Computed values

rhombohedral SnSc₂P [R3̄m] by r²SCAN -> calculated energy gap 0.0 eV
ScAlCO [R-3m] by HSE06 -> calculated energy gap 1.2 eV
tetragonal barium zirconate [I4/mcm] by HSE06 -> calculated energy gap 4.7 eV; vs measured: BaZrO3 (perovskite, Pm-3m): band gap 5.0 eV (powder, optical spectroscopy)
monoclinic WPb₂O₅ [C2/m] by G0W0 with spin-orbit coupling -> calculated energy gap 4.6 eV; vs measured: optical gap 3.9 eV (at an unstated temperature, by ultraviolet and visible reflectance, on a powder)
trigonal CdMg₂O₃ [P3̄m1] by HSE06 -> calculated energy gap 3.7 eV
orthorhombic ordered ZnTe₀.₇₅Se₀.₂₅ [Pmm2] by HSE06+D3 -> calculated energy gap 2.1 eV
trigonal TiGe₂O₆ [P3̄1m] by HSE06 -> calculated energy gap 3.7 eV
tetragonal ZrPbO₄ [I4₁/a] by HSE06 with spin-orbit coupling -> calculated energy gap 3.0 eV
thortveitite-type zinc pyrovanadate by HSE06 -> calculated energy gap 3.6 eV
cubic Ca₄₈Ge₇SiO₆₄ [Fm3̄m] by HSE06 -> calculated energy gap 4.3 eV
monoclinic YLi₅S₄ [P2/m] by r²SCANh -> calculated energy gap 3.5 eV
orthorhombic SnAl₈In₈Zn₇O₃₂ [Fmm2] by DD-RSH-CAM with spin-orbit coupling -> calculated energy gap 2.6 eV
Cs2CaH4 [I4/mmm] by HSE06 -> calculated energy gap 4.1 eV
orthorhombic Zr₅HfN₃ [Cmmm] by HSE06 -> calculated energy gap 0.0 eV
monoclinic CuLaSe₂ [P2₁/c] by HSE06 -> calculated energy gap 1.7 eV
trigonal GeSiTe₃ [P3̄1m] by r²SCAN+D4 -> calculated energy gap 0.0 eV